{"compound": "cooperite (PtS)", "system": "+0.75% (001) biaxial strain", "method": "LDA", "electron band mass [mₑ]": 1.06}
{"compound": "ScSb₃Se₄Te₂", "space_group": "Cm", "system": "-3% [010] uniaxial strain, lateral dimensions fixed", "method": "r2SCAN+D3(BJ)", "electron band mass [mₑ]": 0.33}
{"compound": "Pb3O4", "space_group": "Pbam", "system": "+1% biaxial strain in the (001) plane, other dimensions held", "method": "r²SCAN", "electron band mass [mₑ]": 0.55}
{"compound": "Li₂O", "space_group": "Pnma", "system": "-3% (100) biaxial strain", "method": "HSE06", "electron band mass [mₑ]": 0.81}
{"compound": "YLa₃Zn₂O₈", "space_group": "Amm2", "method": "GGA-PBEsol", "electron band mass [mₑ]": 0.55}
{"compound": "SnIBr₂", "space_group": "C2/m", "method": "LDA", "electron band mass [mₑ]": 0.80}
{"compound": "ordered Ge₃Sn₀.₅Si₁.₅C₃", "space_group": "Pm", "system": "+2% biaxial (001) strain at constant perpendicular cell length", "method": "r²SCAN", "electron band mass [mₑ]": 0.29}
{"compound": "BiSc₂NaO₆", "space_group": "R3", "method": "HSE06", "electron band mass [mₑ]": 0.70}
{"compound": "TiCaK₂Se₄", "space_group": "P1̄", "system": "ordered P1̄ structure", "method": "GGA-PBEsol", "remark": "doubtful", "electron band mass [mₑ]": 1.62}
{"compound": "CaB2F8", "space_group": "P-3m1", "system": "+0.8% biaxial strain in the (0001) plane", "method": "rev-vdW-DF2", "electron band mass [mₑ]": 0.83}
{"compound": "Cd₄BeMgSe₆", "space_group": "P3m1", "method": "GLLB-SC", "electron band mass [mₑ]": 0.14}
{"compound": "Zn₂PbMgTe₄", "space_group": "Amm2", "method": "r²SCAN", "remark": "doubtful", "electron band mass [mₑ]": 0.20}
{"compound": "Pb₂SrTe₃", "space_group": "P3̄m1", "method": "r²SCAN", "electron band mass [mₑ]": 0.20}
{"compound": "MnNaAsO₄", "space_group": "I4̄", "method": "MVS", "electron band mass [mₑ]": 0.45}
{"compound": "WHgF₆", "space_group": "R3̄", "method": "r2SCAN-L", "remark": "doubtful", "electron band mass [mₑ]": 7.22}
{"compound": "Bi₂S₃", "space_group": "P31c", "method": "r2SCAN+rVV10", "electron band mass [mₑ]": 0.25, "experimental value": "Bi2S3 (Pnma): electron mass 0.76 m_e (polycrystal, 3.4e+19 carriers per cm³, 295 K)"}
{"compound": "PdSeBr", "space_group": "C2/m", "method": "rev-vdW-DF2", "electron band mass [mₑ]": 0.45}
{"compound": "Sr4Li3AgTe4F4", "space_group": "I-42m", "system": "-2% uniaxial strain along [110]", "method": "r²SCAN", "electron band mass [mₑ]": 0.34}
{"compound": "V2MoO8", "space_group": "Cmm2", "system": "-0.75% uniaxial strain along [100]", "method": "PBEsol+U", "electron band mass [mₑ]": 1.00}
{"compound": "Ta₃Ba₄LiO₁₂", "space_group": "Im3̄m", "method": "mBJ", "electron band mass [mₑ]": 0.94}
{"compound": "RbGaTe2", "space_group": "Ama2", "method": "r²SCAN", "electron band mass [mₑ]": 0.76}
{"compound": "Al₄Ga₂P₃Sb₃", "space_group": "P4̄m2", "system": "-1.2% (001) biaxial strain", "method": "HSE12s", "remark": "doubtful", "electron band mass [mₑ]": 0.27}
{"compound": "gamma-nitrogen (N)", "method": "MVS", "electron band mass [mₑ]": 1.40}
{"compound": "Al₅As₃Se₃", "space_group": "Pmm2", "system": "external pressure of 2 GPa", "method": "HSE06", "remark": "doubtful", "electron band mass [mₑ]": 0.32}
{"compound": "C₆H₄BrNO₃", "space_group": "P2₁/c", "system": "external pressure of 3 GPa", "method": "HSE06+D3", "electron band mass [mₑ]": 1.59}
{"compound": "ScYCs₂Se₄", "space_group": "P3̄m1", "method": "r²SCAN", "electron band mass [mₑ]": 0.65}
{"compound": "AlNaSe₂", "space_group": "I4̄2d", "method": "LDA", "electron band mass [mₑ]": 0.21}
{"compound": "WO₃", "space_group": "P4̄2₁m", "system": "uniaxial [001] strain of -0.8%", "method": "SOGGA11", "remark": "doubtful", "electron band mass [mₑ]": 0.29, "experimental value": "unstrained WO3 (P21/c): electron mass 0.9 m_e (298 K, approximate value)"}
{"compound": "Ba2LuScAu2Te6", "space_group": "C2/m", "method": "HISS+SOC", "electron band mass [mₑ]": 0.68}
{"compound": "Zr3Pt2NiGe3", "space_group": "P3m1", "system": "+1% biaxial strain in the (11-20) plane, other dimensions held", "method": "r²SCAN", "remark": "doubtful", "electron band mass [mₑ]": 1.15}
{"compound": "C₃H₅N₉", "space_group": "P1̄", "method": "HSEsol", "electron band mass [mₑ]": 2.05}
{"compound": "NiPtHf₂Ge₂", "space_group": "R3m", "system": "constrained to the Ti₂PtNiGe₂ lattice", "method": "mTASK", "electron band mass [mₑ]": 0.70}